Q: What does GGA-PBEsol give for TiAgAu (I4mm) (lattice fixed to that of TiPtAu)?
A: The theoretical band-gap energy is 0.00 eV.

Q: What does optB86b-vdW give for VIrGe (F-43m)?
A: The lowest Γ-point phonon frequency excluding acoustic modes (imaginary reported as negative) is 215.4 cm-1.

Measurements on TeO2 (phase not stated) find a refractive index of 2.35 (visible).
Task: estimate the HSE06+BSE result for tellurium dioxide (TeO2) (Fdd2).
Answer: Eb^exc of the direct-exciton ground state 0.572 eV, first bright exciton energy EX 4.567 eV and refractive index at λ = 589 nm from the Bethe–Salpeter equation 2.335

Task: estimate the r2SCAN+D3(BJ) result for Al2SeSCl2 (P-1).
Answer: hole effective mass (harmonic mean over directions) 1.376 mₑ, highest Gamma-point phonon wavenumber of the calculated cell 571.1 cm-1 and mixing energy relative to AlSCl and AlSeCl in the C2/m structure 0.878 meV/atom

Q: What does r2SCAN meta-GGA give for Li4RaSb2 (R-3m) ((0001)-plane biaxial strain: -0.5%)?
A: The lowest Γ-point phonon frequency excluding acoustic modes (imaginary reported as negative) is 60.64 cm-1.

Q: What does r2SCAN meta-GGA give for Ga3NPSb (P3m1)?
A: The cell parameter a is 3.786 Å, the c is 9.554 Å, the ρ_calc is 5.264 g/cm3, the avg. NN distance rNN is 2.214 Å, the shortest Sb–neighbor distance in the first coordination shell is 2.533 Å and the maximum first-shell bond length around antimony is 2.698 Å.

Q: What does GGA-PBEsol give for Ba2RhCu2 (R-3m)?
A: The volume is 29.9 Å3/atom.

In experiments on BaSi2 (P-3m1), the volume is 25.20 Å³/atom (diffraction).
Q: What does DFT-LDA give for trigonal barium disilicide (P-3m1)?
A: The volume is 24.1 Å3/atom.

Task: estimate the GGA-PBEsol result for TiRuFeGe (F-43m) (remark: without LO-TO splitting).
Answer: highest phonon wavenumber at q = 0 (without LO–TO splitting) 270 cm-1

As measured, unstrained AgAlTe2 (I-42d) has a volume of 29.31 Å³/atom (diffraction).
Q: What does GGA-PBEsol give for chalcopyrite silver aluminium telluride ((110)-plane biaxial strain: -0.8%)?
A: The volume is 29.6 Å3/atom.

Q: What does GGA-PBEsol give for Nb3P2 (P4/mbm)?
A: The ρ_calc is 7.505 g/cm3, the avg. NN distance rNN is 2.554 Å, the cell parameter a is 6.668 Å, the c is 3.390 Å and the mean radius of the first coordination shell around the phosphorus site is 2.552 Å.

Task: estimate the r2SCAN meta-GGA result for Zn4Sn3GeN8 (P1).
Answer: theoretical minimum vertical band gap 0.864 eV